Calculated properties

Calculations on NbRuNiAl [I-4m2] (at 2 GPa) with DFT (r2SCAN) (remark: without LO-TO splitting) yield a highest zone-center phonon of 345 cm⁻¹. Calculations on wurtz-stannite Cu2HgSiS4 with DFT (PBEsol) yield a volume of 18.8 Å³ per atom. With DFT (LDA), we obtain for Bi4Sb2S3 [P-3m1] a lowest optical phonon at the zone centre (negative if imaginary) of -39.41 cm⁻¹. With r2SCAN+SOC, we obtain for ordered Ga0.25Al0.75P0.75As0.25 [Pm] a volume of 21.1 Å³ per atom. With SOGGA, we obtain for Ca2Au4ZnGaIn2 [C222] a theoretical band gap of 0.00 eV. Calculations on Mo4IrPt3 [Amm2] with DFT (r2SCAN) yield an electron-phonon coupling constant λ of 0.356 and an electrons' mean free path at 300 K of 7.713 nm. With r2SCAN+rVV10, we obtain for AgPN2 [I-42d] a volume of 10.9 Å³ per atom. Calculations on Li2TlGaS4 [I-4] with HISS yield a theoretical smallest direct gap of 3.260 eV. With MS-PBEl, we obtain for AlPS4 [P222] a theoretical band gap of 3.17 eV. Calculations on ordered In0.5Al0.5YN2 [I-4] with MACE-MPA-0+D3(BJ) (machine-learned potential) yield a lowest optical phonon at the zone centre (negative if imaginary) of 130.5 cm⁻¹. With GFN1-xTB (tight binding), we obtain for β-GaN a volume of 12.9 Å³ per atom. In experiments on GaN (P63mc), the volume is 11.52 Å³/atom (diffraction). Calculations on La3AgAl3Ge2 [P-62m] with PET-MAD-S 1.6 (machine-learned potential) (remark: without LO-TO splitting) yield a highest zone-center phonon of 211 cm⁻¹.